Simulation summary

Formula	Symmetry	Case	measured	Functional	Remark	Result
Co1 Cu1 Nb1	No. 74	-	-	PET-OMat-S (machine-learned potential)	without LO-TO splitting	top zone-centre optical mode 366 cm^-1
In2O3	P3121	-1% biaxial strain in the (11-20) plane	unstrained In2O3 (R-3c): volume 12.61 Å³/atom (diffraction)	PBEsol	-	V/N 12.1 A^3/atom
Hf2 Mo1 N4 W1	No. 99	-	-	PBEsol	-	DOS near EF (about ±0.2 eV) 0.538 states/eV per atom
Cd7HgTe8	Cm	-	-	Stillinger-Weber (force field)	-	V/N 33.9 A^3/atom
Al3 As1 P2	No. 156	-	-	MACE-MPA-0 (machine-learned potential)	-	Hill shear modulus 41.08 GPa; VRH Young's modulus 107.4 GPa; C11 157.2 GPa; C12 64.91 GPa; C13 55.10 GPa; C33 169.1 GPa
TiTaAl4	Amm2	+1% biaxial strain in the (010) plane	-	PBE	-	maximum distance from Ta to its first-shell neighbors 3.049 Å; strain along the (010) plane normal -0.732 %
Bi1 La1 O6 Ru1 Sc1	No. 146	-	-	r2SCAN+rVV10	-	DOS near EF (about ±0.2 eV) 0.387 states/eV per atom; spin polarization near the Fermi level -100 %; max. atomic spin moment ms 0.804 μ_B
F2 Na1 Tl1	No. 166	on the lattice of KNaF2	-	PBEsol	-	mean nearest-neighbor separation 2.408 Å; average Tl-site bond length (6 nearest neighbors) 2.677 Å
Al2 Ga1 N3	No. 164	-	-	PBEsol	-	εs 25.3
Ba2 O6 Pb1 Ti1	No. 225	-	-	PBEsol	without LO-TO splitting	top zone-centre optical mode 721 cm^-1
ScGe2SbTe5	P3m1	+0.75% biaxial strain in the (0001) plane	-	GLLB-SC	-	calculated band gap Eg 0.71 eV
3C-GeC	-	-2% biaxial strain in the (001) plane	-	MACE-MPA-0 (machine-learned potential)	-	V/N 12.1 A^3/atom
tetragonal BaTiO3	-	-	smallest direct gap 3.13 eV (tetragonal, single crystal, 298 K, from k^2 extrapolation, optical absorption edge)	HSE06	-	calculated direct band gap 3.841 eV
Cl4 I1 K5	No. 123	-	-	WC	-	calculated band gap Eg 3.84 eV
NbS2	Pa-3	at 8 GPa	-	PBEsol	doubtful: it includes the strain energy of another functional's geometry	ΔH relative to the trigonal prismatic 2H polytype 404.7 meV per atom
AgCrSeTe	R3m	+1.5% biaxial strain in the (0001) plane	-	MS2	-	max. atomic spin moment ms 2.754 μ_B
Ba1 Cd1 F1 P1	No. 129	-	-	LDA	-	V/N 20.8 A^3/atom
Ge1 Sc2 Se2 Te2	No. 166	at 1 GPa	-	PBE+D3(BJ)	-	calculated band gap Eg 0.00 eV
half-Heusler LiZnP	-	-	a = 5.78 Å (antifluorite type)	LDA	-	ρ_calc 3.885 g/cm3; mean nearest-neighbor separation 2.429 Å; a 5.611 Å; average P-site bond length (8 nearest neighbors) 2.429 Å
AuGaSTe	Fmmm	on the lattice of InGaSTe	-	PBEsol	-	DOS near EF (about ±0.2 eV) 1.024 states/eV per atom
Cr2CN	P4/mmm	-	-	PBE	not the ground state	DOS near EF (about ±0.2 eV) 0.733 states/eV per atom; mean Fermi speed 2.479 10⁵ m/s; spin polarization near the Fermi level 36.02 %; Hill shear modulus 129.9 GPa; VRH Young's modulus 330.6 GPa; C11 440.1 GPa
N3 Ru2 Ta4	No. 12	+1.5% biaxial strain in the (001) plane	-	MACE-MPA-0 (machine-learned potential)	-	V/N 12.9 A^3/atom
MoP	P-6m2	-	-	WC+SOC	-	DOS near EF (about ±0.2 eV) 0.409 states/eV per atom; mean Fermi speed 5.980 10⁵ m/s
L12 TaIr3	No. 221	-	-	r2SCAN	-	DOS near EF (about ±0.2 eV) 0.315 states/eV per atom; mean Fermi speed 6.536 10⁵ m/s; Hill shear modulus 224.1 GPa; VRH Young's modulus 554.5 GPa; C11 576.4 GPa; C12 239.4 GPa